Ba2Ag2PdS4 in C2/m, No. 12
functional: r2SCAN+rVV10
density: 4.70 g/cc
energy above the convex hull of competing phases: 121 meV per atom
cohesive energy Ec: 4.18 eV per atom

Bi2InTe4 in R-3m
functional: r2SCAN+rVV10
density: 7.43 g/cc
energy above the convex hull of competing phases: 35 meV per atom
cohesive energy Ec: 2.82 eV per atom
density of states at the Fermi energy: 0.51 per eV per atom

Hf2Co2Sn in P4/mbm, No. 127
functional: DFT (r2SCAN)
net magnetization: 0.00 μB per atom

MgFe2S4 in R3m, No. 160
functional: DFT (r2SCAN)
average volume per atom: 18.9 Å³/atom

EuMg2NbN4 in Fmm2, No. 42
functional: DFT (r2SCAN)
computed bandgap: 0.12 eV

NaEuBO3 in P63/m
functional: r2SCAN+U, with Eu²⁺ and U = 5 eV
lowest-lying empty 4f level position calculated with r2SCAN + Hubbard U: 11.9 eV
position of the highest occupied 4f level (r2SCAN+U): 1.4 eV

Tl2PtF6 in Fm-3m, No. 225
functional: hybrid DFT (HSE06)
average volume per atom: 19.1 Å³/atom

V2O5 (vanadium pentoxide) in I2_13, No. 199
functional: DFT (r2SCAN)
average volume per atom: 28.4 Å³/atom
expt.: V2O5 (Pmmn): volume = 12.80 Å³/atom (292 K, diffraction)

PdBi2 in Pa-3, No. 205, compare: structure
functional: DFT (PBEsol)
V0 (PBEsol): 25.19 Å³/atom
E_f (PBEsol): -0.219 eV per atom
expt.: PdBi2 (I4/mmm): volume = 24.46 Å³/atom (diffraction)

Ba2YbF6 in P-3m1, No. 164
functional: DFT (PBE)
computed bandgap: 0.00 eV

TlYO3 in R-3, No. 148
functional: DFT (r2SCAN)
computed direct band gap: 2.28 eV

Sr2InRuO6 in P2_1/c, No. 14
functional: DFT (PBE)
ΔHf: -1.93 eV per atom

LaPtSn in P6_3/mmc, No. 194
functional: DFT (r2SCAN)
density: 10.03 g/cc
energy above the convex hull of competing phases: 86 meV per atom
cohesive energy Ec: 5.36 eV per atom
density of states at the Fermi energy: 0.67 per eV per atom

LiCu4FeO8 in R3m, No. 160
functional: DFT (r2SCAN)
average volume per atom: 9.8 Å³/atom

HfZrNiP in P2_1/m, No. 11
functional: DFT (r2SCAN)
average volume per atom: 16.4 Å³/atom

SrMo6S8 in R-3
functional: DFT (r2SCAN)
density: 5.25 g/cc
energy above the convex hull of competing phases: -40 meV per atom
cohesive energy Ec: 5.00 eV per atom
density of states at the Fermi energy: 0.36 per eV per atom

Na2LaGdTe4 in R-3m, No. 166
functional: r2SCAN+rVV10
ΔHf: -1.59 eV per atom

CaHf2O5 in Imm2, No. 44
functional: r2SCANh
ΔHf: -3.64 eV per atom

LaCrOTe in P4/nmm, No. 129
functional: DFT (r2SCAN)
density: 6.46 g/cc
cohesive energy Ec: 5.21 eV per atom

orthorhombic perovskite sodium nickel fluoride
functional: r2SCAN+U
net magnetization: 0.00 μB per atom
expt.: NaNiF3 (phase not stated): saturation moment per atom = 0.0118 μB (in a saturating field, 77 K, weak ferromagnetic moment of canted antiferromagnet)

Fe5Ir3 in Im-3m, No. 229
functional: DFT (PBE)
FM stabilisation energy with both spin configurations on a common structure: -13.7 meV per magnetic atom
change in the magnetic energy difference (antiparallel minus parallel) per 1% volume increase: 3.29 meV per magnetic atom
relative volume excess of the ferromagnetic state over the antiparallel spin state: 1.16 %
ferromagnetic moment size normalised to that in the antiparallel configuration: 1.19

Cu2Zn3(SO4)2(OH)6·4H2O in P-1, No. 2
functional: r2SCAN+rVV10
maximum local moment m_max: 0.71 Bohr magnetons
magnetization: 0.00 T
E(lowest non-FM order) − E(FM): -1 meV per magnetic atom

CaBe(CO3)2 in C2, No. 5
functional: DD-r2SCANH
computed bandgap: 9.94 eV

LiAgPdI6 in C2/c, No. 15
functional: r2SCAN+rVV10
ΔHf: -0.45 eV per atom

Li2Cr3SbO8 in P4332
functional: r2SCAN+U
average volume per atom: 10.6 Å³/atom

CdI2 (cadmium iodide) in R3m, No. 160
functional: r2SCAN+rVV10
density: 5.65 g/cc
energy above the convex hull of competing phases: -80 meV per atom
cohesive energy Ec: 2.12 eV per atom
expt.: CdI2 (phase not stated): cohesive energy = 1.77 eV per atom; CdI2 (α, hexagonal): density = 5.67 g/cm³ (303 K)

Li2CaCrO4 in I-42m
functional: DFT (r2SCAN)
maximum local moment m_max: 1.51 Bohr magnetons
magnetization: 0.00 T
E(lowest non-FM order) − E(FM): -3 meV per magnetic atom

AgO in P42/mmc
functional: hybrid DFT (HSE06)
average volume per atom: 14.6 Å³/atom
expt.: AgO (C2/c): volume = 13.33 Å³/atom (diffraction)

Ni2SBr2 in P-3m1, No. 164
functional: r2SCAN+rVV10
density: 5.35 g/cc
energy above the convex hull of competing phases: 33 meV per atom
cohesive energy Ec: 3.76 eV per atom

RbVCl3 in P6_3/mmc, No. 194
functional: HSE06+D3
maximum local moment m_max: 2.41 Bohr magnetons
magnetization: 0.00 T
E(lowest non-FM order) − E(FM): -151 meV per magnetic atom
expt.: ordered moment = 2.31 μB (for V, neutron diffraction)

Rb2IrF6 in P-3m1, No. 164
functional: DFT (r2SCAN)
computed direct band gap: 0.60 eV

Sr8Cu3In4N5 in Immm, No. 71
functional: DFT (r2SCAN)
density: 5.26 g/cc
energy above the convex hull of competing phases: -8 meV per atom
cohesive energy Ec: 3.61 eV per atom
density of states at the Fermi energy: 0.16 per eV per atom
expt.: density = 5.26 g/cm³ (orthorhombic, single crystal, calculated from X-ray cell)